Bulk modulus, by material and method

KH (Fm-3m). Calculations give 17.56 GPa with LDA, 13.9 GPa with PBE, 15 GPa with r²SCAN, 13.17 GPa with AM05, 16.95 GPa with PBEsol+D3(BJ), 14.85 GPa with PBEsol, 13.38 GPa with PET-OMat-S (machine-learned potential) and 24.75 GPa with CHGNet 0.3.0 (machine-learned potential). Measurements give 15.6 GPa (powder, high-pressure X-ray diffraction).

ReBe22 (Fd-3m). Calculations give 140 GPa with r²SCAN. Measurements give 155 GPa (cubic ZrZn22 type, powder, 300 K, high-pressure synchrotron x-ray diffraction).

FeN2 (Pnnm). Calculations give 271 GPa with PBE, 321.3 GPa with PBEsol and 203 GPa with r²SCAN. In the lab it is 344 GPa (powder X-ray diffraction in a diamond anvil cell).

2H-MoTe2 (P63/mmc). Calculations give 27 GPa with r²SCAN, 47.1 GPa with LDA, 37 GPa with r²SCAN+D4, 40.17 GPa with rev-vdW-DF2 and 40 GPa with r²SCAN+rVV10. Measurements give 39.4 GPa (by x-ray diffraction under pressure, on a powder).